Calculated properties

RbInBr<sub>4</sub> in #14 | r²SCAN | volume: 35.2 Å³/atom
TiSi<sub>3</sub>O<sub>8</sub> in #5 | MACE-MPA-0 (machine-learned potential) | volume: 16.7 Å³/atom
Ta2NbGe6 in C222 | GGA-PBEsol | volume: 15.8 Å³/atom
MoP (molybdenum phosphide) in #187 | MACE-MPA-0 (machine-learned potential) | volume: 14.2 Å³/atom [experiment: volume = 14.35 Å³/atom (diffraction)]
La<sub>4</sub>Pt<sub>4</sub>Bi<sub>3</sub>Sb in #215 | r²SCAN | volume: 27.5 Å³/atom
Cd<sub>2</sub>ZnTe<sub>3</sub> in #44 | r²SCAN | volume: 32.9 Å³/atom
Cd<sub>2</sub>Zn<sub>2</sub>TeSe<sub>3</sub> in #42 | Stillinger-Weber (force field) | volume: 26.6 Å³/atom
ordered Sn<sub>0.5</sub>Ge<sub>0.5</sub>Te in #123 | PET-MAD-S 1.6 (machine-learned potential) | volume: 29.7 Å³/atom
ZrTiSi4 in Amm2 | r²SCAN | volume: 15.5 Å³/atom
Ti<sub>3</sub>Sn<sub>2</sub>Sb<sub>2</sub> in #12 | SevenNet-l3i5 (machine-learned potential) | volume: 22.5 Å³/atom
BaSi<sub>2</sub> (barium disilicide) in #191 | GGA-PBEsol | volume: 24.1 Å³/atom [experiment: volume = 26.87 Å³/atom (diffraction)]
ordered ZnS<sub>0.5</sub>Se<sub>0.5</sub> in #160 | GGA-PBE | volume: 22.3 Å³/atom